DFT results

Compound	Space group	Case	observed	Theory	Remark	Result
InGaS2	R3m	sheet, 3 layers	-	HSE06@PBE	-	computed energy gap 1.91 eV
NbW(100) slab	Cmmm	9.6 Å thin film	-	DFT (PBEsol)	-	work function 3.97 eV
ordered Hf0.5Zr0.5Ge	Pmmn	-	-	optB88-vdW	-	electronic DOS in a window of about ±0.2 eV centered on the Fermi energy 0.369 states/eV per atom
Cd2MgZn3O6	P1	-	-	MACE-MPA-0 (machine-learned potential)	-	aggregate shear-wave velocity V_S 2.368 km/s; θ_D from elastic constants 331.4 K
HfSe(11-20) slab	P-6m2	3.5 Å thin film	-	DFT-LDA	-	electronic DOS in a window of about ±0.2 eV centered on the Fermi energy 1.341 states/eV per atom
ordered MgSi0.75Ge0.25N2	P1	-	-	HSE06 hybrid DFT	-	computed energy gap 4.93 eV
Ag4Bi4Se7S	R3m	neutral Se-on-Bi antisite (next to 1 S and 5 Se), 32-atom cell, from the pure elements	-	PBEsol+D3	doubtful: it includes the strain energy of another functional's geometry	ΔE_f 1.63 eV
L11 NiCu	-	-	-	DFT-LDA	doubtful	maximum local spin moment 0.002 Bohr magnetons
CdZnTe2	P3m1	(11-20) surface, 8.8 Å film	-	PBE0@PBE	-	E_vac − E_VBM 6.24 eV
AlHfN2F	P-6m2	-	-	rVV10	-	computed largest spacing between adjacent energy levels near the Fermi level 1.818 eV; computed ε(lowest unoccupied) − ε(highest occupied) 1.818 eV
B1 YN(110) slab	-	20.8 Å thin film	-	DFT (PBE)	-	average nearest-neighbor distance ⟨d_NN⟩ 2.354 Å; vertical distance between the film's topmost and bottommost nuclei 18.86 Å; smallest interatomic separation 2.262 Å
Ge2N2O	Cmc21	-	-	PBE+D3	doubtful: it includes the strain energy of another functional's geometry	heat of formation -0.53 eV atom⁻¹
NiAl	-	(110)-oriented slab, approx. thickness 8 Å, Ga instead of the outermost Al	-	DFT (PBEsol)	-	electronic DOS in a window of about ±0.2 eV centered on the Fermi energy 0.536 states/eV per atom
ZrNbCN	P4/mmm	neutral C vacancy, under +3.6% of biaxial strain in the (001) plane (on the ordered crystal's own axes), 32-atom cell	-	DFT (PBEsol)	-	average outward displacement of the defect's nearest neighbors 0.133 Å; max. displacement of host atoms 0.186 Å
PtNi2Al3(100) slab	Cmmm	4.1 Å thin film	-	rev-vdW-DF2	-	electronic DOS in a window of about ±0.2 eV centered on the Fermi energy 0.600 states/eV per atom
ordered TiNiGe0.5Si0.5(100) slab	Pmn21	7.3 Å thin film	-	MACE-MPA-0 (machine-learned potential)	-	surface energy γ 2.24 J/m²
TaNbN	Cm	Sn substituting for Nb (SnNb) (site 2 of 2), with 16.7% tin	-	DFT (PBEsol)	-	electronic DOS in a window of about ±0.4 eV centered on the Fermi energy 0.395 states/eV per atom
ordered Mg0.5Cd0.5S(11-20) slab	P3m1	6.1 Å thin film	-	r2SCAN meta-GGA	-	average nearest-neighbor distance ⟨d_NN⟩ 2.421 Å; vertical distance between the film's topmost and bottommost nuclei 4.420 Å; smallest interatomic separation 2.373 Å
LaAc	P4/mmm	-	-	r²SCAN+rVV10	doubtful: the cell and its end members may not have kept one structure	alloy formation energy referenced to the Fm-3m phases of actinium and lanthanum 4.509 meV/atom
CoPd	C2/m	-	CoPd (alloy, Fm-3m): ordered moment = 2 μB (for Co, neutron diffuse scattering)	r2SCAN meta-GGA	-	electronic DOS in a window of about ±0.2 eV centered on the Fermi energy 0.853 states/eV per atom; mean Fermi speed 3.469 10⁵ m/s; spin polarisation of the electronic states near the Fermi level -72.13 %; maximum local spin moment 2.108 Bohr magnetons
InAl4GaN6	Cm	-	-	DFT (PBEsol)	-	D_calc 4.586 g/cc; average nearest-neighbor distance ⟨d_NN⟩ 1.911 Å; lattice parameter a 16.63 Å; lattice parameter b 3.180 Å; cell parameter along the c axis 5.156 Å; lattice parameter β (conventional cell) 90.22 °
ZrWC	P3m1	-	-	PET-MAD-S 1.6 (machine-learned potential)	-	lowest ω_opt(Γ) (< 0 if imaginary) 120.4 cm⁻¹
Ti2N2ClBr	Pmm2	sheet, 2 layers	-	DFT-LDA	doubtful	EA 5.88 eV
ferroelectric orthorhombic ZrO2(100) slab	-	5.3 Å thin film	-	HSE06@PBE	-	E_vac − E_VBM 8.52 eV